DFT results

r²SCAN predicts that In3Ge2 [R-3m] has an electronic density of states near the Fermi level (within about 0.2 eV) of 0.467 states/eV per atom.

GGA-PBEsol predicts that NiCu₂Sb [Fm3̄m] has an electronic density of states near the Fermi level (within about 0.2 eV) of 0.354 states/eV per atom and a ⟨v_F⟩ of 6.642 10⁵ m/s.

GGA-PBEsol gives Al₃Ru₂Ti₃ [Pmm2] (+1.6% uniaxial strain along [100]) an electronic density of states near the Fermi level (within about 0.2 eV) of 0.880 states/eV per atom and a spin polarisation of the electronic states near the Fermi level of -3.84 %.

GGA-PBE gives Sr2ZrRuO6 [I4/m] (+2.4% uniaxial strain along [001], other dimensions held) an electronic density of states near the Fermi level (within about 0.2 eV) of 0.266 states/eV per atom, a spin polarisation of the electronic states near the Fermi level of -97.97 % and a largest atomic spin magnetic moment of 1.340 Bohr magnetons.

revPBE gives PtIrMoW [Pmm2] (-1% uniaxial strain along [001]) an electronic density of states near the Fermi level (within about 0.2 eV) of 0.510 states/eV per atom and a ⟨v_F⟩ of 5.272 10⁵ m/s.

LDA gives SnSi2CGe2 [I-4m2] (remark: doubtful) an electronic density of states near the Fermi level (within about 0.2 eV) of 0.324 states/eV per atom.

revPBE+SOC predicts that Au [Im-3m] (remark: doubtful) has an electronic density of states near the Fermi level (within about 0.2 eV) of 0.288 states/eV per atom.

GGA-PBE predicts that Cu₅Ni₃Pt₂ [C2/m] (+1.5% uniaxial strain along [100]) (remark: doubtful) has an electronic density of states near the Fermi level (within about 0.2 eV) of 0.661 states/eV per atom.

LDA gives WZrS3Se [P3m1] (on the lattice of WMoS3Se) (remark: doubtful) an electronic density of states near the Fermi level (within about 0.2 eV) of 0.237 states/eV per atom.

GGA-PBEsol gives CuIr [Cmmm] an electronic density of states near the Fermi level (within about 0.2 eV) of 1.055 states/eV per atom and a ⟨v_F⟩ of 3.875 10⁵ m/s.

LDA gives PdCoGeSi [P2₁] an electronic density of states near the Fermi level (within about 0.2 eV) of 0.437 states/eV per atom.

GGA-PBEsol gives ordered Hf₀.₂₅Ti₀.₇₅Si [Pmmm] (+2.25% shear strain between [001] and [100]) an electronic density of states near the Fermi level (within about 0.2 eV) of 0.562 states/eV per atom, a total energy per atom referenced to zero strain of 3.607 meV atom⁻¹ and a σ_shear of 3.475 GPa.

GGA-PBE predicts that Ni4Hg3Sn3 [P2/m] (-0.75% biaxial strain in the (001) plane) has an electronic density of states near the Fermi level (within about 0.2 eV) of 0.499 states/eV per atom, a total energy per atom referenced to zero strain of 0.883 meV atom⁻¹ and an avg. in-plane stress (+ = tension) of -0.934 GPa.

r²SCAN predicts that Nb₄CN₃ [Cmmm] (+3.38% shear strain between [001] and [010]) has an electronic density of states near the Fermi level (within about 0.2 eV) of 0.374 states/eV per atom, a total energy per atom referenced to zero strain of 5.059 meV atom⁻¹ and a σ_shear of 4.476 GPa.

LDA predicts that NiRu [P3m1] has an electronic density of states near the Fermi level (within about 0.2 eV) of 1.349 states/eV per atom.

PBEsol+U gives VRuO₄ [Cmmm] (+0.5% biaxial strain in the (001) plane) an electronic density of states near the Fermi level (within about 0.2 eV) of 0.550 states/eV per atom, a total energy per atom referenced to zero strain of 0.425 meV atom⁻¹ and an avg. in-plane stress (+ = tension) of 2.127 GPa.

GGA-PBE predicts that NbZrCN [P4/mmm] (+3.6% biaxial strain in the (001) plane) has an electronic density of states near the Fermi level (within about 0.2 eV) of 0.381 states/eV per atom and a ⟨v_F⟩ of 7.568 10⁵ m/s.

GGA-PBEsol gives ordered Ta₀.₅Nb₀.₅As₀.₂₅P₀.₇₅ [Pmm2] (+1.2% uniaxial strain along [100]) (remark: doubtful: the k-mesh, or the interpolation on it, may be too coarse) an electronic density of states near the Fermi level (within about 0.2 eV) of 0.117 states/eV per atom.

GGA-PBEsol predicts that antiperovskite InSc₃N (-1.5% biaxial strain in the (001) plane) has an electronic density of states near the Fermi level (within about 0.2 eV) of 0.449 states/eV per atom, a total energy per atom referenced to zero strain of 6.678 meV atom⁻¹ and an avg. in-plane stress (+ = tension) of -4.253 GPa.

GGA-PBE gives KGePBr2 [P-6m2] (at 1.5 GPa) an electronic density of states near the Fermi level (within about 0.2 eV) of 1.079 states/eV per atom.

GGA-PBE gives NbTaCN [Cm] (-2.4% uniaxial strain along [100]) an electronic density of states near the Fermi level (within about 0.2 eV) of 0.509 states/eV per atom, a ⟨v_F⟩ of 3.431 10⁵ m/s, a total energy per atom referenced to zero strain of 9.075 meV atom⁻¹ and a longitudinal stress in uniaxial tension (+) or compression (−) of -10.78 GPa.

r²SCAN+rVV10 predicts that Ba2RuTaO6 [Fm-3m] has an electronic density of states near the Fermi level (within about 0.2 eV) of 0.340 states/eV per atom, a spin polarisation of the electronic states near the Fermi level of -99.87 % and a largest atomic spin magnetic moment of 0.768 Bohr magnetons.

GGA-PBE gives TiCo2Al [P4/mmm] an electronic density of states near the Fermi level (within about 0.2 eV) of 0.429 states/eV per atom, a ⟨v_F⟩ of 3.335 10⁵ m/s, a spin polarisation of the electronic states near the Fermi level of 68.52 % and a largest atomic spin magnetic moment of 0.640 Bohr magnetons. In the lab, TiCo2Al (Fm-3m) shows an ordered moment of 0.35 μB (for Co).

GGA-PBE gives SiCu₃ [Pm3̄m] (on the lattice of PtCu3) an electronic density of states near the Fermi level (within about 0.2 eV) of 0.326 states/eV per atom.

r²SCAN gives NbWO5 [I4mm] an electronic density of states near the Fermi level (within about 0.2 eV) of 0.280 states/eV per atom.

LDA gives a two-dimensional crystal of TaWNbS₆ an electronic density of states near the Fermi level (within about 0.2 eV) of 0.333 states/eV per atom.

AM05 predicts that CdSn₂SeTe₂ [P3m1] (remark: doubtful) has an electronic density of states near the Fermi level (within about 0.2 eV) of 0.069 states/eV per atom.

GGA-PBE gives MnP-type tungsten monophosphide an electronic density of states near the Fermi level (within about 0.2 eV) of 0.416 states/eV per atom.

AM05 predicts that PdCoFe [P3m1] (+2% uniaxial strain along [0001], other dimensions held) has an electronic density of states near the Fermi level (within about 0.2 eV) of 1.252 states/eV per atom, a ⟨v_F⟩ of 2.328 10⁵ m/s, a spin polarisation of the electronic states near the Fermi level of -73.81 % and a largest atomic spin magnetic moment of 2.716 Bohr magnetons.

PW91 gives Ga [Cmce] (-1% uniaxial strain along [010]) an electronic density of states near the Fermi level (within about 0.2 eV) of 0.226 states/eV per atom and a ⟨v_F⟩ of 7.737 10⁵ m/s.

LDA (VWN) predicts that ordered Sn₃P₀.₅As₁.₅ [R3̄m] (at 2 GPa) (remark: doubtful) has an electronic density of states near the Fermi level (within about 0.2 eV) of 0.287 states/eV per atom.

rSCAN predicts that antifluorite Be₂Si has an electronic density of states near the Fermi level (within about 0.2 eV) of 0.112 states/eV per atom.